Calculations on Sn2CdPbS4 (C2/m, #12) (-1.5% biaxial strain parallel to (100)) with GGA-PBEsol yield an atomic volume of 23.1 Å³ per atom.
With PET-MAD-S 1.6 (machine-learned potential), we obtain for AlH2F (P4/mmm, #123) an atomic volume of 10.2 Å³ per atom.
Calculations on CdIn2GeO6 (P-6m2) with r²SCAN yield an atomic volume of 13.0 Å³ per atom.
Calculations on Pt4GeSi3 (Pm, #6) (uniaxial [100] strain of -2.4%) with GGA-PBE yield an atomic volume of 15.7 Å³ per atom.
With GGA-PBE, we obtain for 4H-ZnS (P63mc) (started as P63mc) an atomic volume of 20.5 Å³ per atom. As measured, ZnS (P63mc) has a volume of 19.81 Å³/atom (4-layer polytype, diffraction).
With GGA-PBEsol, we obtain for germanium (Ge) (P6_3/mmc, #194) an atomic volume of 18.5 Å³ per atom. In experiments on Ge (Fd-3m), the volume is 22.64 Å³/atom (298 K, diffraction).
Calculations on InAg (P3m1, #156) (uniaxial [0001] strain of +1.6%) with GGA-PBEsol yield an atomic volume of 20.3 Å³ per atom.
Calculations on Al3Cu2Ag (P4/mmm, #123) with PET-OMat-S (machine-learned potential) yield an atomic volume of 14.5 Å³ per atom.
With PET-OMat-S (machine-learned potential), we obtain for Heusler MnCo2Sb (Fm-3m) an atomic volume of 13.5 Å³ per atom.
Calculations on TiPt4Si3 (Pm, #6) (-0.8% biaxial strain parallel to (010)) with MACE-MPA-0 (machine-learned potential) yield an atomic volume of 15.8 Å³ per atom.
Calculations on Zn2MgO3 (P-3m1, #164) (+1.5% biaxial strain parallel to (0001)) with rigid-ion Morse (force field) yield an atomic volume of 9.4 Å³ per atom.
Calculations on Al2NiTi (I4/mmm, #139) with r²SCAN (remark: doubtful) yield an atomic volume of 13.9 Å³ per atom.
Calculations on ScY2LaO6 (R3, #146) (uniaxial [11-20] strain of +1%) with GGA-PBE yield an atomic volume of 14.5 Å³ per atom.
With GFN1-xTB (tight binding), we obtain for ZrWS3Se (P3m1, #156) (remark: doubtful: it relaxed to a cell whose proportions differ from the given one's by over 8%) an atomic volume of 19.4 Å³ per atom.
With SevenNet-0 (machine-learned potential), we obtain for rutile germanium oxide (P4_2/mnm, #136) (-2% biaxial strain parallel to (001)) an atomic volume of 9.5 Å³ per atom. When unstrained GeO2 (P42/mnm) is measured, the volume is 9.26 Å³/atom (diffraction).
Calculations on Ti5Ge3 (P6_3/mcm, #193) (uniaxial [0001] strain of +1.5%) with GGA-PBEsol yield an atomic volume of 15.8 Å³ per atom. In the lab, unstrained Ti5Ge3 (P63/mcm) shows a volume of 16.06 Å³/atom (diffraction).